Calculated properties

Formula  Symmetry  System  lab value  Theory  Result
Ca2InSbO6  R3, rhombohedral  -  Ca2InSbO6 (P21/c): band gap = 4.5 eV (powder, diffuse reflectance)  HSE06 hybrid DFT  calculated smallest direct gap 4.049 eV; hole mass (harmonic mean over directions) 2.861 m_e
ordered Sn0.5Ge0.5S0.5Se0.5  Pm, monoclinic  -  -  GW (G₀W₀@r²SCAN)  calculated smallest direct gap 1.056 eV
magnesium germanium nitride  R-3m, rhombohedral  -0.5% uniaxial strain along [1-100]  MgGeN2 (Pna21): band gap = 4.28 eV (film, optical transmittance)  r2SCAN meta-GGA  calculated smallest direct gap 3.545 eV
Pb4HgTe5  C2/m  -  -  HSE06 hybrid DFT  calculated smallest direct gap 1.038 eV